First-principles data

| Compound | Space group | Case | measured | Method | Remark | Mean atomic volume [Å3/atom] |
|---|---|---|---|---|---|---|
| inverse spinel Mg₂SnO₄ | Imma, no. 74 | - | - | DFT (LDA) | - | 11.5 |
| BaAu5 | P6/mmm | - | volume = 21.23 Å³/atom (diffraction) | DFT-r2SCAN | - | 22.6 |
| hexagonal Rb₅AgSe₃ | P-62m, no. 189 | - | - | DFT-PBE | - | 42.6 |
| monoclinic HfZrO₄ | Pc, no. 7 | - | - | MACE-MPA-0 (machine-learned potential) | - | 11.5 |
| cubic HgInAl | F-43m, no. 216 | - | - | SevenNet-0 (machine-learned potential) | - | 25.6 |
| monoclinic Hf₂Zr₃MoN₆ | Cm, no. 8 | - | - | PET-OMat-S (machine-learned potential) | - | 11.6 |
| monoclinic InGa₂Al₂P₅ | Cm, no. 8 | - | - | GFN1-xTB (tight binding) | - | 22.6 |
| ScMnCo | Amm2 | -2% biaxial strain in the (100) plane | - | MACE-MPA-0 (machine-learned potential) | - | 13.5 |
| tetragonal CrNbO₄ | I-4m2, no. 119 | - | - | PET-OMat-S (machine-learned potential) | - | 12.6 |
| tetragonal SnGeSi₁₄ | P-42m, no. 111 | - | - | DFT-r2SCAN | - | 21.1 |
| hexagonal MgCu₂HfO₄ | P-6m2, no. 187 | - | - | PET-OMat-S (machine-learned potential) | - | 12.3 |
| tetragonal SnGeO₂ | P4/nmm, no. 129 | - | - | DFT (LDA) | - | 14.9 |
| TbGaAs | P-6m2 | - | - | DFT-PBEsol | - | 20.8 |
| trigonal VWS₃Se | P3m1, no. 156 | - | - | PBE+D3(BJ) | - | 17.5 |
| rhombohedral Li₆TeO₆ | R-3, no. 148 | - | volume = 9.69 Å³/atom (diffraction) | DFT-PBE | - | 10.2 |
| cubic NaAgO | F-43m, no. 216 | - | NaAgO (I-4m2): volume = 17.37 Å³/atom (diffraction) | DFT-PBEsol | - | 14.6 |
| trigonal MoSeS | P-3m1, no. 164 | -1.6% biaxial strain in the (0001) plane | - | GFN1-xTB (tight binding) | doubtful: it relaxed to a cell whose proportions differ from the given one's by over 8% | 18.5 |
| SrAuAs | P63/mmc | - | - | DFT-PBE | - | 25.4 |
| LaPt5 | P6/mmm | - | volume = 18.42 Å³/atom (diffraction) | DFT-r2SCAN | - | 18.7 |
| 24R-ZnS | R3m | +2% uniaxial strain along [0001] | unstrained ZnS (8-layer polytype, P63mc): volume = 19.71 Å³/atom (diffraction) | DFT-PBEsol | - | 19.4 |
| cubic BaTiO3 | Pm-3m | -2% biaxial strain in the (111) plane | unstrained BaTiO3 (Pm-3m): volume = 12.89 Å³/atom (diffraction) | PET-MAD-S 1.6 (machine-learned potential) | - | 12.4 |
| tetragonal CSi₃ | P-4m2, no. 115 | - | - | DFT-PBEsol | - | 14.6 |
| trigonal ZrWMo₂N₄ | P-3m1, no. 164 | - | - | PET-OMat-S (machine-learned potential) | - | 10.6 |
| MnZnF4 | Cmmm | - | - | DFT-PBE | - | 12.9 |